Simulation summary

rhombohedral GaAlO₃ (R3), +2.25% equibiaxial strain in (0001) by DFT-PBE → average volume per atom 10.2 Å^3/atom
hexagonal NiPt (P6̄m2), uniaxial [0001] strain of +3.6% by MEAM (force field) → average volume per atom 13.5 Å^3/atom
hexagonal LaY (P6̄m2), external pressure of 8 GPa by DFT-r2SCAN → average volume per atom 29.2 Å^3/atom
tetragonal HfZr₂NbO₈ (I4̄) by DFT-PBE → average volume per atom 11.4 Å^3/atom
orthorhombic Fe₂CoNi (Pmmm) by DFT-PBEsol → average volume per atom 10.8 Å^3/atom
YSc2AlN4 (Pmm2) by MACE-MPA-0 (machine-learned potential) → average volume per atom 11.8 Å^3/atom
tetragonal Pb₂ZrSnO₆ (P4/mmm) by DFT-PBE → average volume per atom 14.4 Å^3/atom
Hf2VCN2 (Immm), +1.2% biaxial strain in the (001) plane by PET-MAD-S 1.6 (machine-learned potential) → average volume per atom 11.2 Å^3/atom
trigonal TiSiC₂ (P3m1) by DFT-PBEsol → average volume per atom 11.6 Å^3/atom
orthorhombic PdPt₃GeSi (Pmma) by DFT-r2SCAN → average volume per atom 15.1 Å^3/atom
monoclinic ordered Mg₀.₅Cd₀.₅SnO₃ (Cm), uniaxial [100] strain of -1% by PET-OMat-S+D3(BJ) (machine-learned potential) → average volume per atom 13.1 Å^3/atom
rhombohedral Ag₃SI (R32) by PET-OMAD-S+D3(BJ) (machine-learned potential) → average volume per atom 22.0 Å^3/atom [observed: Ag3SI (R3): volume = 23.27 Å³/atom (diffraction)]
cubic PbSn (Pm3̄m) by DFT-r2SCAN → average volume per atom 29.1 Å^3/atom
orthorhombic Pb₃ZrTi₂O₉ (Pmm2) by WC → average volume per atom 13.2 Å^3/atom
monoclinic ordered In₀.₇₅Ga₀.₂₅Te₀.₂₅Se₀.₇₅ (Pm) by PET-MAD-S 1.6+D3(BJ) (machine-learned potential) → average volume per atom 29.4 Å^3/atom
tetragonal Na₅AuO₂S (P4/mmm) by DFT-PBE → average volume per atom 20.1 Å^3/atom